{"formula": "Cs₄RbCuSb₂", "sg": "R3̄m", "case": "V(Sb)⁰, calculated in a cell of 32 atoms", "xc": "HSE06", "calculated largest spacing between adjacent energy levels near the Fermi level [eV]": 0.783, "net spin magnetisation per cell [μ_B]": 1, "maximum local spin moment [μ_B]": 0.059}
{"formula": "Al₃BP₂As₂", "sg": "Pmm2", "case": "Cd(Al) (next to 4 As), 1-in-12 replacement", "xc": "HSE06", "calculated largest spacing between adjacent energy levels near the Fermi level [eV]": 1.132, "calculated gap between the highest occupied and lowest unoccupied levels [eV]": 0.000}
{"formula": "wolframite-type MgMoO4", "sg": "P2/c", "case": "Ga substituting for Mg, 1 in 4", "expt.": "MgMoO4 (C2/m): optical gap 4.97 eV (the energy at which the edge's Urbach tails converge, from 100 to 500 K, by optical absorption, on a single crystal)", "xc": "HSE06", "calculated largest spacing between adjacent energy levels near the Fermi level [eV]": 2.669, "calculated gap between the highest occupied and lowest unoccupied levels [eV]": 0.796, "net spin magnetisation per cell [μ_B]": 1, "maximum local spin moment [μ_B]": 0.718}
{"formula": "Al₂SnO₅", "sg": "Cmcm", "case": "V(Sn)⁰, calculated in a cell of 48 atoms", "xc": "PBEsol", "remark": "doubtful", "calculated largest spacing between adjacent energy levels near the Fermi level [eV]": 2.525}
{"formula": "GaBP2", "sg": "P-4m2", "xc": "LDA", "calculated largest spacing between adjacent energy levels near the Fermi level [eV]": 0.352, "calculated gap between the highest occupied and lowest unoccupied levels [eV]": 0.352}
{"formula": "Ag2HgSiS2Se2", "sg": "C2", "xc": "HISS", "calculated largest spacing between adjacent energy levels near the Fermi level [eV]": 1.723, "calculated gap between the highest occupied and lowest unoccupied levels [eV]": 1.723}
{"formula": "GaAl₃Sb₄", "sg": "Pmm2", "xc": "r2SCAN", "calculated largest spacing between adjacent energy levels near the Fermi level [eV]": 1.069, "calculated gap between the highest occupied and lowest unoccupied levels [eV]": 1.069}
{"formula": "Cs₂PtP₂", "sg": "C2/c", "case": "As(P), 1-in-12 replacement", "xc": "HSE06", "calculated largest spacing between adjacent energy levels near the Fermi level [eV]": 1.459, "calculated gap between the highest occupied and lowest unoccupied levels [eV]": 1.459}
{"formula": "In₂Al₄AsSb₅", "sg": "P1", "case": "V(Al)⁰ (site 3 of 4), calculated in a cell of 24 atoms", "xc": "HSE06", "calculated largest spacing between adjacent energy levels near the Fermi level [eV]": 0.461, "calculated gap between the highest occupied and lowest unoccupied levels [eV]": 0.000}
{"formula": "Nb₃TeCl₇", "case": "2D form", "xc": "HSE12", "calculated largest spacing between adjacent energy levels near the Fermi level [eV]": 2.019, "calculated gap between the highest occupied and lowest unoccupied levels [eV]": 2.019}
{"formula": "AgSe₂NbO₇", "sg": "Cmcm", "expt.": "band gap 3.12 eV (powder, 295 K, diffuse reflectance)", "xc": "HSE06+D3(BJ)", "calculated largest spacing between adjacent energy levels near the Fermi level [eV]": 3.081, "calculated gap between the highest occupied and lowest unoccupied levels [eV]": 3.081}
{"formula": "beta-InSe", "expt.": "band gap 1.28 eV", "xc": "DD-r2SCANH", "calculated largest spacing between adjacent energy levels near the Fermi level [eV]": 1.597, "calculated gap between the highest occupied and lowest unoccupied levels [eV]": 1.597}
{"formula": "SnPSe3", "sg": "P21/c", "expt.": "band gap 1.73 eV (single crystal)", "xc": "r2SCAN0", "calculated largest spacing between adjacent energy levels near the Fermi level [eV]": 3.255, "calculated gap between the highest occupied and lowest unoccupied levels [eV]": 3.255}
{"formula": "andalusite (Al₂SiO₅)", "case": "Ge(Si), 1-in-4 replacement", "expt.": "undoped Al2SiO5 (andalusite, Pnnm): band gap 9.2 eV (300 K, normal-incidence specular reflectance)", "xc": "DD-RSH-CAM", "calculated largest spacing between adjacent energy levels near the Fermi level [eV]": 9.197, "calculated gap between the highest occupied and lowest unoccupied levels [eV]": 9.197}
{"formula": "Cs2GeAs2", "sg": "Ibam", "case": "neutral Ge-on-As antisite, 30-atom cell", "xc": "HISS", "calculated largest spacing between adjacent energy levels near the Fermi level [eV]": 1.160, "calculated gap between the highest occupied and lowest unoccupied levels [eV]": 1.160, "net spin magnetisation per cell [μ_B]": 1, "maximum local spin moment [μ_B]": 0.307}
{"formula": "Ge₁₅SbSi₃₂", "sg": "P3m1", "xc": "MS-PBEl", "calculated largest spacing between adjacent energy levels near the Fermi level [eV]": 0.486, "calculated gap between the highest occupied and lowest unoccupied levels [eV]": 0.000}